compound	symmetry	system	method	remark	result	experiment
Cu1 Ga1 Hg2 Se4	I$\bar{4}$2m	-	GAM	-	mean atomic volume 28 Å3/atom	-
Pt3 Ta2 Zn3	Pmm2	periodic 1/1 multilayer	HSE	-	theoretical E$_g$ 0.0 eV	-
Ca1 Ge1 Pd2 Si1	I4mm	-	HISS	-	mean atomic volume 18 Å3/atom	-
Ir1 Ru1 Ti2	Fm$\bar{3}$m	-	TPSS	doubtful: it includes the strain energy of another functional's geometry	formation energy per atom -0.8 eV per atom	-
ordered NbTaAl$_{0.5}$Ga$_{0.5}$	P$\bar{3}$m1	periodic 2/2 multilayer	r2SCAN+rVV10	-	N(E) within ~0.4 eV of E$_F$ 0.672 states/eV per atom	-
Co1 Ir1 Nb2 Ni8	P$\bar{4}$m2	periodic 1/1 multilayer	GGA-PBEsol	-	magnetic moment per atom 0.2 Bohr magnetons per atom	-
ordered Mg$_{0.5}$Cd$_{0.5}$At$_2$	I$\bar{4}$	periodic 3/3 multilayer	PET-MAD-S 1.6 (machine-learned potential)	doubtful: it relaxed to a cell whose proportions differ from the given one's by over 8%	mean atomic volume 44 Å3/atom	-
BSe	-	sheet, two layers, parallel, Se over Se	LDA	-	electron affinity 3.4 eV	-
Cs1 Fr1 H2 Pt1	P4/mmm	periodic 2/2 multilayer	DD-r2SCANH	-	theoretical E$_g$ 2.6 eV	-
Sb2 Tl1	P6/mmm	-	r²SCAN	-	N(E) within ~0.4 eV of E$_F$ 0.481 states/eV per atom	-
Hf1 Ir1	P4/mmm	-	vdW-DF3-opt1	-	formation energy per atom -0.9 eV per atom	Hf1 Ir1 (phase not stated): formation enthalpy -196.1 kJ/mol, or -1.016 eV/atom (crystal structure not reported)
CaIrO3-type MgGeO$_3$	-	-	MS0	-	mean atomic volume 9 Å3/atom	MgGeO3 (C2/c): volume 10.88 Å³/atom (293 K, diffraction)
HfCoNiSi3	R3m	-	PET-OMat-S (machine-learned potential)	-	mean atomic volume 15 Å3/atom	-
Ir2 Ni1 Si2	P$\bar{3}$m1	-	GGA-PBEsol	-	mean atomic volume 13 Å3/atom	-
Si4 Ta1 Ti1	F222	periodic 1/1 multilayer	GGA-PBEsol	-	bulk modulus B$_0$ 174 GPa	-
H1 In1 S1	P$\bar{1}$	-	rSCAN	-	theoretical E$_g$ 2.0 eV	-
Br1 C1 La1 N2	P2$_1$/m	-	PBE0@PBE	-	theoretical E$_g$ 6.0 eV	-
H1 Se2 V1	-	ultrathin sheet, bilayer, 180° twist, Se on top of H	HISS	-	electron affinity 4.1 eV	-
Pd2 V1	Immm	-	PET-MAD-S 1.6 (machine-learned potential)	-	bulk modulus B$_0$ 184 GPa	-
Eu2 F1 H1 Li2 Te2	P$\bar{4}$m2	periodic 1/1 multilayer	SevenNet-0 (machine-learned potential)	-	mean atomic volume 21 Å3/atom	-
Co3 Ni2 Y1	P6/mmm	-	GGA-PBEsol	doubtful	N(E) within ~0.4 eV of E$_F$ 1.287 states/eV per atom	-
BaSrHgSn	P4/mmm	1 + 1 superlattice	WC	-	N(E) within ~0.4 eV of E$_F$ 0.526 states/eV per atom	-
ordered Ba$_{0.5}$Sr$_{0.5}$CuSi$_2$	C2/m	periodic 2/2 multilayer	GGA-PBEsol	-	mean atomic volume 20 Å3/atom	-
ordered Sr$_{0.5}$Ca$_{0.5}$O	R$\bar{3}$m	periodic 2/2 multilayer	HSE	-	CBM effective mass 0.54 m_0	-
Mo3 Nb1 Ti2	C2/m	-	GGA-PBEsol	-	formation energy per atom -0.1 eV per atom	-
Hf1 O1 Ti1	P2/m	periodic 1/1 multilayer	GGA-PBEsol	-	formation energy per atom -1.8 eV per atom	-
C1 Ga1 Hf2	R$\bar{3}$m	-	PET-MAD-S 1.6 (machine-learned potential)	-	polycrystalline shear modulus in the Voigt-Reuss-Hill approximation 95.16 GPa; VRH Young's modulus 231.8 GPa; elastic constant C$_{11}$ 297.2 GPa; elastic constant C$_{12}$ 65.47 GPa; elastic constant C$_{13}$ 48.43 GPa; elastic constant C$_{33}$ 311.9 GPa	-
ordered Sn$_{0.5}$Ge$_{0.5}$O$_2$	P$\bar{4}$2$_1$m	periodic 2/2 multilayer	GGA-PBEsol	-	bulk modulus B$_0$ 205 GPa	-
PdAu2Se	Cmcm	-	SCAN+rVV10	-	N(E) within ~0.4 eV of E$_F$ 0.361 states/eV per atom	-
ordered Hg$_{0.75}$Zn$_{0.25}$Se$_{0.5}$Te$_{0.5}$	P3m1	-	SCAN	-	mean atomic volume 30 Å3/atom	-
Fe2 Ni5 Pd5	Pmmm	periodic 1/1 multilayer	PET-OMat-S (machine-learned potential)	-	polycrystalline shear modulus in the Voigt-Reuss-Hill approximation 74.32 GPa; VRH Young's modulus 190.6 GPa; ν$_{VRH}$ 0.282; longitudinal wave speed c$_L$ in a polycrystal 4.948 km/s; polycrystalline transverse sound velocity 2.725 km/s; Debye temperature (elastic) 385.0 K	-
B2 P1 Sb1	Pmc2$_1$	-	GGA-PBEsol	-	formation energy per atom 0.1 eV per atom	-